First-principles data

* CdZn5O6 (P3m1), on the lattice of MgZn5O6: vdW-DF-C09 computed band gap 0.25 eV
* monoclinic Al3In4N8Sc (#6), fixed ScGa4Al3N8 cell: LDA computed band gap 1.52 eV
* rhombohedral Bi2FeO6Ru (#146), biaxially strained by +3% in the (0001) plane: r²SCAN computed band gap 0.00 eV
* alpha-quartz silica, biaxially strained by +1% in the (0001) plane: HSE06@PBE computed band gap 7.63 eV [expt.: unstrained SiO2 (quartz, P3121): band gap 9.0 eV (approximate)]
* Ag2Li4BiSb (P4/nmm), +0.5% uniaxial strain along [100]: LDA computed band gap 0.00 eV
* TiSi3O8 (R3m), -1.5% uniaxial strain along [1-100]: PBEsol computed band gap 4.24 eV
* MgZn2O3 (P3m1), +1.5% biaxial strain in the (10-10) plane: PBEsol computed band gap 1.06 eV [expt.: MgZn2O3 (alloy, P63mc): band gap 3.99 eV (film, optical transmission)]
* trigonal Al3CoCu (#156), biaxially strained by +1% in the (11-20) plane: PBEsol computed band gap 0.00 eV
* trigonal Al4S2SeTe (#156), fixed Ga4TeSeS2 cell: PBE0 computed band gap 1.88 eV
* hexagonal AlCCrNb (#186): PBEsol computed band gap 0.00 eV
* trigonal AlGa3In2Sb6 (#156), +1% equibiaxial strain in (0001), other strain components zero: PBEsol computed band gap 0.00 eV
* cubic BTO: HSE06 computed band gap 3.13 eV [expt.: band gap 3.41 eV (thermal gap from high-temperature equilibrium conductivity (above 600 C), conductivity minimum vs PO2)]
* SnSi4C5 (P3m1): r²SCAN+D3(BJ) computed band gap 0.90 eV
* δ-niobium nitride, at a pressure of 4.5 GPa: WC computed band gap 0.00 eV [expt.: NbN (Fm-3m) at ambient pressure: band gap 0 eV (a metal, no gap)]
* rhombohedral AsLi2O6Sb (#148), R-3 ordering, 100% unlike pairs: PBEsol computed band gap 3.21 eV
* ZrPbSi2O8 (Pmmm): SCAN computed band gap 0.65 eV
* hexagonal AlCu (#187), +1% uniaxial strain parallel to [1-100]: AM05 computed band gap 0.00 eV [expt.: unstrained AlCu (body-centered orthorhombic): band gap 0 eV (metallic, no gap)]
* Mg6ZnO7 (C2/m), +0.5% biaxial strain in the (100) plane: PBEsol computed band gap 3.61 eV
* orthorhombic O4SiSn (#65), uniaxially strained by +1% along [100], zero transverse strain: LDA computed band gap 2.25 eV
* SnSiC2 (P3m1), on the lattice of PbSiC2: GW (G0W0@PBE) computed band gap 1.64 eV
* Hg2SSe (P3m1), -0.75% biaxial strain in the (0001) plane: WC computed band gap 0.00 eV
* orthorhombic FeH2MnO4 (#26), -0.5% uniaxial strain parallel to [010]: PBEsol computed band gap 0.00 eV
* α-sodium hydroxide (#63): PBE+D3 computed band gap 2.86 eV
* AlB7N8 (Imm2), at 3 GPa: r²SCAN+rVV10 computed band gap 2.99 eV